Calculated properties

Q: What does PET-OMat-S (machine-learned potential) give for Sn2GeSi5 in Amm2?
A: The longitudinal wave velocity of the polycrystalline aggregate is 5.606 km/s, the transverse wave speed c$_T$ in a polycrystalline solid is 3.287 km/s and the Debye characteristic temperature from elastic data is 374.8 K.

Task: estimate the LDA result for Hf1 O1 Te1(11-20) in No. 156 (thickness t = 8.8 Å).
Answer: calculated lowest direct band-gap energy E$_{dir}$ 1.121 eV

Task: estimate the HSE06@PBE result for the (11-20) surface of wurtzite CdTe in P63mc (14.0 Å film).
Answer: electron affinity 3.87 eV
Experimentally, CdTe (F-43m) has an electron affinity of 4.28 eV (p-type).

Task: estimate the PBEsol result for B2 CuPd in Pm-3m.
Answer: orientationally averaged unscreened plasma frequency 5.711 eV and direction-averaged resistivity scaling figure of merit (ρ$_{0λ}$) 9.132 10⁻¹⁶ Ω m²

Task: estimate the PBEsol result for a neutral O interstitial in Li2IrReO6 in R3 (40-atom cell).
Answer: calculated occupied-unoccupied gap 0.111 eV

Q: What does TPSS give for the In$_{Ge}$ defect in ordered Ge$_{0.25}$Si$_{0.75}$ in No. 148 (1 out of 8)?
A: The DOS near E$_F$ (about ±0.4 eV) is 0.150 states/eV per atom.

Q: What does PBEsol give for rocksalt tantalum monocarbide in No. 225?
A: The lattice parameter a is 4.443 Å, the volumetric mass density is 14.61 g/cc, the average nearest-neighbor distance ⟨d$_{NN}$⟩ is 2.222 Å and the average distance from Ta to its 6 nearest neighbors is 2.222 Å.
Experiment gives it a = 4.455 Å and a density of 14.5 g/cm³ (fcc).

Q: What does r²SCAN give for the Ba$_{Sr}^{×}$ defect (next to 4 Ba and 4 Sr) in ordered Ba$_{0.25}$Sr$_{0.75}$ in No. 225 (cell size N$_{atoms}$ = 32)?
A: The average outward breathing displacement of the defect's nearest neighbours is 0.016 Å and the maximum host-atom displacement Δr$_{max}$ is 0.025 Å.

Task: estimate the r²SCAN result for diamond cubic elemental silicon.
Answer: calculated VBM–CBM gap 0.78 eV
In experiments on it, the band gap is 1.12 eV (adamantine, 300 K).

Task: estimate the WC result for the Ti$_{Al}$ defect in Al1 Hf2 Zr1 in No. 25 (12.5% Ti-doped).
Answer: DOS near E$_F$ (about ±0.4 eV) 0.943 states/eV per atom

Task: estimate the PBE result for the V$_{O}^{×}$ defect in manganese monoxide (MnO) in No. 166 (cell size N$_{atoms}$ = 28).
Answer: highest spin magnetic moment among all atomic sites 4.328 μB

Task: estimate the r²SCAN result for a (110) film of WO2 (about 10 Å thick, with S for the outermost O).
Answer: WF 4.91 eV